Calculated properties

PBE+D3(BJ) gives trigonal TiMoSSe3 (P3m1) a theoretical E_g of 0.00 eV.

In the lab, unstrained SnS2 (P-3m1) shows a band gap of 2.2 eV (298 K, direct). GW (G₀W₀@LDA) gives 2H-SnS2 (P-3m1) (+1.6% biaxial strain in the (0001) plane, other dimensions held) a theoretical E_g of 2.02 eV.

HSE03 gives a nanosheet of germanium monoselenide a theoretical E_g of 1.21 eV.

Measurements on GaAlO3 (alloy, R-3c) find a band gap of 6.45 eV (film, XPS energy-loss onset). HSE06@PBE gives rhombohedral GaAlO3 (R-3) (biaxially strained by +1.6% in the (0001) plane) (remark: doubtful: the step to a band edge, which was taken from another method's bands, may not hold here) a theoretical E_g of 5.10 eV.